Computed values

1. N (space group P63/mmc), at 0.5 GPa: HSE06+D3 (remark: doubtful: two programs disagree under rVV10) lattice constant c 7.258 Å, shortest distance from N to its first shell of neighbours 1.102 Å, longest distance from N to its first shell of neighbours 1.102 Å, change in volume -8.977 %; vs expt.: N2 (P63/mmc) at ambient pressure: a = 4.05, c = 6.604 Å (45 K)
2. monoclinic Bi₂AlO₄F (space group C2/m, #12): r2SCAN (remark: doubtful: two programs disagree under PBEsol) lattice constant c 8.784 Å
3. SnGeO2 (space group P4/nmm), -1% uniaxial strain along [100]: r²SCAN+rVV10 lattice constant c 9.100 Å, density 6.032 g/cm³, mean distance to the nearest neighbour 2.128 Å, shortest distance from Sn to its first shell of neighbours 2.184 Å, longest distance from Sn to its first shell of neighbours 2.193 Å, mean transverse strain 0.495 %
4. orthorhombic BiSbF₆ (space group Amm2, #38): r2SCAN (remark: doubtful: two programs disagree under PBEsol) lattice constant c 8.086 Å
5. rhombohedral H₆O₂ICl (space group R3m, #160), -3% biaxial strain in the (0001) plane: HSE06+D3 (remark: doubtful: two programs disagree under rVV10) lattice constant c 21.49 Å
6. FeNi2ZnN (space group P4/mmm): r2SCAN (remark: doubtful: two programs disagree under PBEsol) lattice constant c 3.714 Å
7. rhombohedral InAl₄P₂Sb₃ (space group R3m, #160), at 4 GPa: r2SCAN (remark: doubtful: two programs disagree under PBEsol) lattice constant c 50.90 Å
8. tetragonal YCo₂P₂ (space group I4/mmm, #139), -2.4% biaxial strain in the (100) plane: r2SCAN lattice constant c 9.123 Å, density 6.724 g/cm³, mean distance to the nearest neighbour 2.337 Å, shortest distance from Co to its first shell of neighbours 2.186 Å, longest distance from Co to its first shell of neighbours 2.233 Å, strain normal to the (100) plane 1.306 %
9. trigonal Li₃YSc₂S₃Te₃ (space group P31m, #157), -1.6% biaxial strain in the (10-10) plane: HSE06 lattice constant c 6.780 Å, density 3.894 g/cm³, mean distance to the nearest neighbour 2.501 Å, shortest distance from S to its first shell of neighbours 2.349 Å, longest distance from S to its first shell of neighbours 2.718 Å, strain normal to the (10-10) plane 1.023 %
10. rhombohedral Cs₄ZnSb₂ (space group R-3m, #166): HSE06 (remark: doubtful: two programs disagree under PBEsol) lattice constant c 30.46 Å
11. NbRh (space group P4/mmm), +0.8% biaxial strain in the (100) plane: r2SCAN lattice constant c 3.881 Å, density 10.30 g/cm³, mean distance to the nearest neighbour 2.799 Å, shortest distance from Rh to its first shell of neighbours 2.799 Å, longest distance from Rh to its first shell of neighbours 2.872 Å, strain normal to the (100) plane -0.629 %; vs expt.: unstrained NbRh (P4/mmm): a = 2.842, c = 3.809 Å (diffraction)
12. NiO2 (space group P63mc): HSE06+D3 (remark: doubtful: two programs disagree under rVV10) lattice constant c 9.134 Å